First-principles data

| Crystal | Space group | Case | Method | Remark | High-frequency dielectric constant | lab value |
|---|---|---|---|---|---|---|
| montebrasite (AlHLiO5P) | - | - | PBE0 | - | 2.59 | - |
| BaEu2ZnO5 | Pnma | - | PBEsol+U | on the crystal relaxed again in that, with a U of 8.8 eV on Eu | 4.81 | - |
| cassiterite (tin dioxide) | - | based on the r2SCAN crystal structure | r²SCAN with independent particles and HSE06's gap | - | 3.75 | electronic permittivity = 4 (rutile, directional average) |
| MgAl2O4 spinel | Fd-3m | - | PBEsol | - | 3.12 | electronic permittivity = 2.77 (300 K, infrared reflectance) |
| scheelite-type calcium tungstate | - | - | r²SCAN0 | - | 3.33 | electronic permittivity = 3.75 (scheelite, along c) |
| 2H-molybdenum diselenide | - | - | PBE+D3 | - | 14.3 | electronic permittivity = 17.1 (2H, in the basal plane, infrared reflectivity) |
| β-silicon carbide | - | - | revPBE+D3 | - | 6.91 | electronic permittivity = 6.48 (zincblende) |
| alpha-tin monosulfide | - | - | r²SCAN0 | - | 9.39 | electronic permittivity = 14 (single crystal, along c, 300 K, oscillator fit to polarised far-infrared reflectivity) |
| trirutile nickel tantalate | - | after r2SCAN+U structural relaxation | HSE06 | on the structure from r²SCAN+U | 4.81 | - |
| Sr(NO3)2 (strontium nitrate) | Pa-3, no. 205 | - | r²SCANh | - | 2.42 | electronic permittivity = 2.46 |
| wolframite-type MgMoO4 | P2/c | - | HSEsol | - | 4.24 | - |
| rock-salt sodium fluoride | Fm-3m, no. 225 | - | r²SCAN0 | - | 1.75 | electronic permittivity = 1.74 |
| ZrO2 (zirconia) | P4_2/nmc, no. 137 | structure from r2SCAN with the rVV10 vdW correction | r²SCAN | - | 5.09 | electronic permittivity = 4.9 (tetragonal, average over directions) |
| CdCl2-type cobalt chloride | - | - | PBE+D3 | D3 may have made this false | 7.62 | - |
| zinc-blende indium antimonide | F-43m, no. 216 | structure from r2SCAN with the rVV10 vdW correction | HSE06 | on the structure from r²SCAN+rVV10 | 14.1 | electronic permittivity = 15.7 (used at 9-11 um) |
| Mg2Si | Fm-3m | on the r2SCAN+rVV10 structure | r²SCAN | - | 12.7 | electronic permittivity = 13.3 |